Simulation summary

compound  symmetry  case  functional  theoretical band gap [eV]  experiment
CoZr5  P4/mmm  +1.5% shear strain between [100] and [001]  optB88-vdW  0.00  -
Ti3Mo  Immm  -  HISS  0.00  -
GeB2ZrS3O3  P1  -  r2SCAN+rVV10  2.42  -
kesterite ZnCu2GeTe4  -  +1% biaxial strain in the (110) plane  HISS  0.98  -
CaBaLi2As2  P-3m1  -  vdW-DF3-opt2  0.57  -
Bi2ScAlO6  R3  +1.5% biaxial strain in the (0001) plane, other dimensions held  N12  3.06  -
magnesium germanium nitride (MgGeN2)  R3m  +1% uniaxial strain along [0001]  HSE06  1.50  MgGeN2 (Pna21): band gap 4.28 eV (film, optical transmittance)
SnAlAgS4  I-4  +0.8% biaxial strain in the (001) plane  LDA  1.57  -
AgAuPtTi  I-4m2  -  MS2  0.00  -
Cu2PtTi  P4/mmm  on the lattice of HfPtCu2  AM05+SOC  0.00  -
K2CaI4  C2/m  -  GW (G0W0 from r2SCAN)  6.35  -
CuPtMo6  Pm-3  -  LDA  0.00  -
RbLi2ScSb2  P-3m1  -  LDA  0.37  -
Ge3Si  P-4m2  at 8 GPa  HSE06  0.95  -
SnCoCuAu  P3m1  at 15 GPa  HSE06  0.00  -
WMoSe4  P-6m2  -  vdW-DF-C09  0.92  Mo0.5W0.5Se2 (monolayer, P63/mmc): optical gap 1.57 eV (monolayer, 300 K, photoluminescence)